Computed values

formula & space group & theory & atomic volume [Å³/atom] & experimental value \\
\hline
NiPtSnO₆ (nickel platinum tin oxide) & P4₂nm & r²SCAN+U & 11 & - \\
NbSnSb (niobium tin antimonide) & Fmmm & DFT-r2SCAN & 22 & - \\
Sc₂CuAuC (scandium copper gold carbide) & P4/mmm & DFT-r2SCAN & 16 & - \\
C₁₄H₁₅N₃S & P1̄ & r²SCAN+rVV10 & 10 & - \\
C₆H₁₅N₃O₉ & P2₁ & r²SCAN+rVV10 & 8 & volume 8.34 Å³/atom (293 K, diffraction) \\
LaMgAgSi₂ (lanthanum magnesium silver silicide) & I4̄m2 & DFT-r2SCAN & 20 & - \\
Rb₃AgMn₂Cl₉ (rubidium silver manganese chloride) & P3̄m1 & r²SCAN+U+rVV10 & 25 & - \\
Co4Ni4Rh & I4/mmm & DFT-r2SCAN & 11 & - \\
VRh4Al5 & P4/mmm & DFT-r2SCAN & 13 & - \\
Ba2CuAu6Bi & C2/m & DFT-r2SCAN & 26 & - \\
YPt2Al2 & I4/mmm & DFT-r2SCAN & 18 & - \\
Pd-Cu-Ag-Au compound PdCu₂AgAu & C2/m & DFT-r2SCAN & 15 & - \\
Sc-Mg-Ga compound Sc₂MgGa & Fm3̄m & DFT-r2SCAN & 20 & - \\
La-Mg compound La₈Mg₃ & C2/m & DFT-r2SCAN & 35 & - \\
MgCu₄P₃ (magnesium copper phosphide) & P4/mmm & DFT-r2SCAN & 14 & - \\
YAg3Al2 & Cmmm & DFT-r2SCAN & 19 & - \\